{"compound": "ordered AlP₀.₁₂₅As₀.₈₇₅", "space_group": "Cm, No. 8", "method": "GFN1-xTB (tight binding)", "cell volume per atom [Å³ per atom]": 21.6}
{"compound": "Mg3Au", "space_group": "P63/mmc", "experiment": "volume 19.72 Å³/atom (diffraction)", "method": "PET-OMAD-S (machine-learned potential)", "cell volume per atom [Å³ per atom]": 19.8}
{"compound": "ordered PbSn₀.₅Ge₀.₅Cl₄", "space_group": "P2/m, No. 10", "method": "GGA-PBEsol", "cell volume per atom [Å³ per atom]": 26.0}
{"compound": "TiGe₂O₆", "space_group": "C2, No. 5", "method": "GGA-PBEsol", "cell volume per atom [Å³ per atom]": 15.2}
{"compound": "Ti₂TaAl₃", "space_group": "Pmmm, No. 47", "method": "EAM (force field)", "remark": "doubtful: it relaxed to a cell whose proportions differ from the given one's by over 8%", "cell volume per atom [Å³ per atom]": 17.6}
{"compound": "MgO", "space_group": "P42/mnm", "experiment": "MgO (Fm-3m): volume 9.34 Å³/atom (300 K, diffraction)", "method": "MACE-MPA-0 (machine-learned potential)", "cell volume per atom [Å³ per atom]": 12.7}
{"compound": "Hg₂Mg₃ZnSe₆", "space_group": "P1, No. 1", "method": "GGA-PBEsol", "cell volume per atom [Å³ per atom]": 26.4}
{"compound": "YScN₂", "space_group": "P4/mmm, No. 123", "method": "PET-OMat-S (machine-learned potential)", "cell volume per atom [Å³ per atom]": 13.2}
{"compound": "Ba3B6Ge2O16", "space_group": "P-1", "experiment": "volume 11.74 Å³/atom (293 K, diffraction)", "method": "MACE-MPA-0 (machine-learned potential)", "cell volume per atom [Å³ per atom]": 12.4}
{"compound": "HfSnO₄", "space_group": "Cmmm, No. 65", "method": "GGA-PBEsol", "cell volume per atom [Å³ per atom]": 12.4}
{"compound": "Al2InAs2Sb", "space_group": "I-4m2", "method": "SevenNet-l3i5 (machine-learned potential)", "cell volume per atom [Å³ per atom]": 27.9}
{"compound": "Ga₂Al₂PNSb₂", "space_group": "P2, No. 3", "method": "GGA-PBEsol", "cell volume per atom [Å³ per atom]": 21.0}
{"compound": "WC-type TaC", "space_group": "P-6m2", "experiment": "TaC (Fm-3m): volume 11.04 Å³/atom (diffraction)", "method": "r²SCAN", "cell volume per atom [Å³ per atom]": 11.5}
{"compound": "Zn2Hg6SeSTe6", "space_group": "R3m", "method": "GGA-PBEsol", "cell volume per atom [Å³ per atom]": 30.9}
{"compound": "fcc Co", "experiment": "volume 11.17 Å³/atom (diffraction)", "method": "GGA-PBEsol", "cell volume per atom [Å³ per atom]": 10.4}
{"compound": "ordered Hf₁.₅Ti₀.₅MoN₃", "space_group": "P6̄2m, No. 189", "method": "DFT-LDA", "cell volume per atom [Å³ per atom]": 10.2}
{"compound": "ordered CdS₀.₅Te₀.₅", "space_group": "P3m1, No. 156", "method": "SevenNet-0 (machine-learned potential)", "cell volume per atom [Å³ per atom]": 31.1}
{"compound": "zincblende Si₀.₅Ge₀.₅", "method": "PW91", "cell volume per atom [Å³ per atom]": 22.0}
{"compound": "ordered AlP₀.₅Sb₀.₅", "space_group": "P3m1, No. 156", "method": "GGA-PBE", "cell volume per atom [Å³ per atom]": 25.2}
{"compound": "molybdite (MoO₃)", "experiment": "volume 12.68 Å³/atom (293 K, diffraction)", "method": "DFT-LDA", "cell volume per atom [Å³ per atom]": 11.9}
{"compound": "LaYGa₂O₆", "space_group": "I4̄2m, No. 121", "method": "DFT-LDA", "cell volume per atom [Å³ per atom]": 11.1}
{"compound": "hexagonal WO₃", "space_group": "P6/mmm, No. 191", "experiment": "volume 14.99 Å³/atom (diffraction)", "method": "r²SCAN", "cell volume per atom [Å³ per atom]": 14.9}
{"compound": "TiNbB₂", "space_group": "Amm2, No. 38", "method": "MACE-MPA-0 (machine-learned potential)", "cell volume per atom [Å³ per atom]": 11.1}
{"compound": "NbSe₂", "space_group": "R3̄m, No. 166", "experiment": "NbSe2 (P-6m2): volume 22.24 Å³/atom (diffraction)", "method": "optB88-vdW", "cell volume per atom [Å³ per atom]": 23.4}
{"compound": "LiAuSn₂", "space_group": "P3̄m1, No. 164", "method": "PET-OMat-S (machine-learned potential)", "cell volume per atom [Å³ per atom]": 23.3}
{"compound": "InGaPAs", "space_group": "Pmn21", "method": "GFN1-xTB (tight binding)", "cell volume per atom [Å³ per atom]": 24.4}
{"compound": "Ti", "space_group": "P6/mmm, No. 191", "experiment": "Ti (P63/mmc): volume 17.66 Å³/atom (diffraction)", "method": "GGA-PBEsol", "cell volume per atom [Å³ per atom]": 16.4}
{"compound": "CsI", "space_group": "Fm3̄m, No. 225", "experiment": "CsI (Pm-3m): volume 47.62 Å³/atom (diffraction)", "method": "PET-OMAD-S (machine-learned potential)", "cell volume per atom [Å³ per atom]": 55.6}
{"compound": "ordered In₀.₅Ga₀.₅Se", "space_group": "P3̄m1, No. 164", "method": "PBE+D3(BJ)", "cell volume per atom [Å³ per atom]": 26.9}
{"compound": "zincblende AlP", "space_group": "F4̄3m, No. 216", "method": "PET-OMat-S (machine-learned potential)", "cell volume per atom [Å³ per atom]": 20.9}
{"compound": "Cr₅Te₅S₃", "space_group": "Cm, No. 8", "method": "GGA-PBEsol", "cell volume per atom [Å³ per atom]": 21.5}
{"compound": "ordered In₀.₅Al₀.₅P₀.₅As₀.₅", "space_group": "R3m, No. 160", "method": "GGA-PBE", "cell volume per atom [Å³ per atom]": 24.8}